DFT results

[LDA] SnTaMoSe6 in P3m1, No. 156: atomic volume = 21.2 Å³/atom
[HSE06] Na2YAgBr6 in R3: average electron effective mass = 0.45 m0
[PBEsol] HgBaNaAs in F-43m, No. 216 (remark: doubtful): one-third of the trace of the high-frequency dielectric tensor = 21.45, long-wavelength index of refraction (isotropic average) = 4.631
[PBEsol] Ag4SrBa3Se6 in Cm, No. 8, -1.5% biaxial strain in the (100) plane: atomic volume = 26.1 Å³/atom
[WC] antifluorite lithia, +0.5% uniaxial strain along [001]: atomic volume = 8.4 Å³/atom [measured: unstrained Li2O (Fm-3m): volume 8.26 Å³/atom (diffraction)]
[PBEsol] Al6CuRu in Fm-3m, No. 225: arithmetic mean of the Voigt and Reuss shear moduli = 28.59 GPa, Young's modulus (Voigt–Reuss–Hill average) = 79.82 GPa, elastic stiffness constant C11 = 206.1 GPa, elastic stiffness constant C12 = 88.86 GPa, elastic stiffness constant C44 = 16.87 GPa, Poisson's ratio from the Hill-averaged bulk and shear moduli = 0.396
[r2SCAN+rVV10] MnCaBr4Cl2 in C2, No. 5: atomic volume = 28.2 Å³/atom
[PET-OMat-S+D3(BJ) (machine-learned potential)] FeNbAs in F-43m, No. 216: minimum optical phonon frequency ω_min at the Γ point (imaginary modes negative) = 238.3 cm-1, κl,avg (300 K) = 40.33 W/m·K, Tr(κL)/3 at 300 K with zero isotopic mass variance = 40.54 W/m·K
[AM05] In3Mg in I4/mmm, No. 139: atomic volume = 24.2 Å³/atom
[r2SCAN] scheelite-type yttrium orthovanadate in I41/a, No. 88 (remark: without LO-TO splitting): highest optical phonon frequency at Γ = 848 cm-1 [measured: highest zone-centre phonon 828 cm⁻¹ (Raman scattering)]
[PBEsol+SOC] BeLiAs in P4/nmm, No. 129: computed min. direct gap = 1.163 eV
[PBEsol+DMFT] rhombohedral lanthanum orthoferrite, +2.4% biaxial strain in the (0001) plane, other dimensions held: largest local d moment surviving at long times in the paramagnet = 4.675 μ_B, maximum short-time (τ = 0) d-shell moment = 4.704 μ_B
[r2SCAN] Ti3TaSi2Ge2 in Pmmm, No. 47: cell parameter a = 3.635 Å, b = 4.558 Å, c-axis lattice parameter = 7.494 Å, density ρ = 7.035 g/cm3, mean distance to the closest neighbouring atom = 2.602 Å
[HSE06] NaHF in C2/m, No. 12: computed min. direct gap = 8.363 eV
[r2SCAN] FeCuBaYO5 in P4mm, No. 99, +1% uniaxial strain along [001] (remark: not the ground state): computed VBM–CBM gap = 0.00 eV
[r2SCAN] Ca4TeSIBr in P2/m, No. 10: computed VBM–CBM gap = 0.00 eV
[HSE06] TaLaCa2O6 in R-3, No. 148: cell parameter a = 5.915 Å, c-axis lattice parameter = 14.28 Å, density ρ = 5.710 g/cm3, mean distance to the closest neighbouring atom = 2.103 Å
[r2SCAN] TiBaLi2O4 in I-42m, No. 121, +1.5% uniaxial strain along [001] (remark: without LO-TO splitting): highest optical phonon frequency at Γ = 726 cm-1
[PET-OMat-S (machine-learned potential)] Si5Ge in P21, No. 4: mixing energy relative to Ge and Si in the P43212 structure = 21.97 meV per atom
[r2SCAN] Al2PtRu in Pmmm, No. 47: atomic volume = 13.7 Å³/atom
[HSE06] CdCaSrAsSb in Cmc21, No. 36, -1% uniaxial strain along [100]: atomic volume = 29.6 Å³/atom
[PBEsol] YPt4CuGa2 in P4/mmm, on the lattice of YRh4CuGa2: density of states within about 0.2 eV of the Fermi energy = 0.538 states/eV per atom
[LDA] MgCa2S3 in P-3m1, No. 164: average electron effective mass = 0.44 m0
[rVV10] InSbSe3 in Cmc21, No. 36, +3% uniaxial strain along [100], other dimensions held: strain energy Es = 6.091 meV per atom, stress along the uniaxial loading direction (positive for tension) = 2.233 GPa